DFT results

AlIn₃P₄ [Pmmm, No. 47] by PET-MAD-S 1.6 (machine-learned potential) -> volume per atom 20 A^3/atom
ScInN2 [P4/mmm] by GGA-PBE (remark: doubtful) -> ⟨ε∞⟩ 11.48, directionally averaged long-wavelength refractive index 3.389
InGa6AlN8 [Cm], -1.5% uniaxial strain along [100] by GGA-PBEsol -> maximum distance from Ga to its first-shell neighbors 1.994 Å, strain averaged over the two transverse directions 0.367 %
In2GaAlS6 [R3] by HSE06@PBE -> theoretical band gap 1.9 eV
L12 TiZn3 [Pm-3m], +2% uniaxial strain along [110], other dimensions held by SevenNet-l3i5 (machine-learned potential) -> E(ε) − E(0) 2.774 meV per atom, uniaxial stress σ (positive in tension) 2.852 GPa
Al₄Ni₃Pt [R3, No. 146] by CHGNet 0.3.0 (machine-learned potential) -> volume per atom 13 A^3/atom
ZnMg₃O₄ [Pm3̄m, No. 221] by PBE+D3(BJ) (remark: without LO-TO splitting) -> highest optical phonon frequency at Γ 521 cm⁻¹
NbPCl [R3m, No. 160] by DFT-LDA -> electronic density of states near the Fermi level (within about 0.2 eV) 0.816 states/eV per atom, Fermi-surface average of vF 2.844 10⁵ m/s
hexagonal tungsten disilicide [P6₂22, No. 180] by SevenNet-l3i5 (machine-learned potential) -> volume per atom 14 A^3/atom; vs measured: WSi2 (I4/mmm): volume = 13.48 Å³/atom (diffraction)
Si₂GeSn [R3m, No. 160] by r²SCAN -> volume per atom 24 A^3/atom
titanium monosilicide [Cmmm, No. 65], uniaxial strain ε = -2.4% along [001] by DFT-LDA -> frequency of the lowest Γ-point optical mode (negative values denote imaginary frequencies) 153.9 cm⁻¹
TaCrSe₄, 2D form, +1.6% uniaxial strain along the shortest lattice vector by GGA-PBEsol -> vacuum work function 5.1 eV
Ga₂Tl₂SeTe₃ [Fmm2, No. 42] by HSE06@PBE -> theoretical direct gap Eg,dir 0.613 eV
C14 Al₂Hf [P6₃/mmc, No. 194], (0001) biaxial strain, ε = +3% by r²SCAN -> average in-plane stress (tensile positive) 7.557 GPa
W₂SSe₃ [P6̄m2, No. 187], P6̄m2 atomic arrangement with 20% mixed pairs by HSE06@PBE -> theoretical band gap 1.0 eV
strontium carbide-II, uniaxial strain ε = -2% along [001] by GGA-PBE (remark: without LO-TO splitting) -> highest optical phonon frequency at Γ 1867 cm⁻¹; vs measured: unstrained SrC2 (I4/mmm): highest zone-centre phonon = 1850 cm⁻¹ (powder)